First-principles data

Crystal; Space group; Case; Method; Computed band gap [eV]; experimental value
Ti₅Cu; Cmmm; (1 0 0) face, 4.0 Å slab; HSE06; 0.00; -
Ir₃RhP₈; P1; -; LC-ωPBE; 5.61; -
Au₈Ag₃; C2/m; -; PBEsol; 0.00; -
TiFe₂Si; Fm-3m; -; HISS+SOC; 2.31; TiFe2Si (full Heusler L2_1, Fm-3m): band gap 0.4 eV (film, 300 K, optical absorption)
CoCr₂Te₄; C2/m; -; HSE12; 0.00; -
InBP₂; P3m1; -; r2SCAN+SOC; 0.00; -
HfGeN2O; Cc; (010) surface, 12.3 Å film; HSE06; 2.98; -
HPbOI; Pnma; (010) surface, 6.3 Å film; HSE06; 3.76; -
Ta₅Mo; C2/m; (1 0 0) face, 4.9 Å slab; HSE06; 0.00; -
CmAs; Fm-3m; (001) surface, 5.8 Å film; HISS; 0.00; -
Ca₅MgS₆; C2/m; (0 1 0) face, 5.9 Å slab; GW (G0W0 from r2SCAN); 3.89; -
RbSrSb; P4/nmm; (1 0 1) face, 9.3 Å slab; rSCAN; 1.28; -